DFT results

Crystal	Symmetry	Case	Functional	Remark	Mean atomic volume [Å^3/atom]	lab value
ordered Al$_{0.4}$Ga$_{0.6}$N	R3m	-	PET-OMat-S (machine-learned potential)	-	11.3	-
aluminum	I4$_{1}$/amd	-	r²SCAN	doubtful	18.7	Al (Fm-3m): volume 16.41 Å³/atom (diffraction)
Zn3Pt3Si2	Pmmm	at 4 GPa	PBEsol	-	13.7	-
alpha-cristobalite silica	-	-	BKS (force field)	-	13.2	volume 14.11 Å³/atom (10 K, diffraction)
MnFeNi	P3m1	-2.25% uniaxial strain parallel to [0001]	optB88-vdW	-	10.4	-
HfNbIr2O8	C2/m	+1% uniaxial strain along [001]	PBE	-	11.7	-
GaSc3O6	R-3	-	MACE-MPA-0 (machine-learned potential)	-	12.0	-
chromium sulfide bromide	Pmmn	spin-unpolarized	rev-vdW-DF2	-	18.5	-
Sr$_{2}$TiPbO$_{6}$	Amm2	-	MACE-MPA-0 (machine-learned potential)	-	14.5	-
TiSn$_{3}$O$_{8}$	C222	-	SevenNet-l3i5 (machine-learned potential)	-	13.6	-
Cs$_{6}$Gd$_{4}$Hg$_{12}$Tl	Immm	-	PBE+U	-	36.2	-
Cr3Si	Pm-3n	-	PBEsol	-	11.1	volume 11.81 Å³/atom (diffraction)
L11 PtCu	-	-0.5% biaxial strain parallel to (0001)	MEAM (force field)	-	13.8	-
Sr$_{2}$SnZrO$_{6}$	I4/m	-	rigid-ion Morse (force field)	-	13.7	-
WTiO$_{4}$	Pmn2$_{1}$	external pressure of 6 GPa	vdW-DF-cx	-	10.6	-
PtNi2Al3	Fmm2	-2.4% uniaxial strain along [100]	PBEsol	-	13.2	-
LaSiGeTaO$_{8}$	I$\bar{4}$m2	+1.5% biaxial strain parallel to (100)	PBEsol	-	12.6	-
rock salt hafnium carbide	-	-	r²SCAN	-	12.5	-
ordered Cd$_{0.75}$Hg$_{0.25}$S	P3m1	-2% uniaxial strain parallel to [11$\bar{2}$0]	Stillinger-Weber (force field)	-	24.7	-
AuBiCl$_{4}$	Cmmm	-	r2SCAN+D3(BJ)	-	28.5	-
ordered Mg$_{0.5}$Zn$_{0.5}$O	P3m1	-	RPBE	-	12.8	-
CoCu	P3m1	+1% biaxial strain parallel to (0001)	PET-OMat-S (machine-learned potential)	-	11.5	-
ordered Bi$_{2}$S$_{1.5}$Te$_{1.5}$	C2/m	-	r2SCAN+rVV10	-	31.4	-
In2HfSiO7	Cm	-	PBEsol	-	13.5	-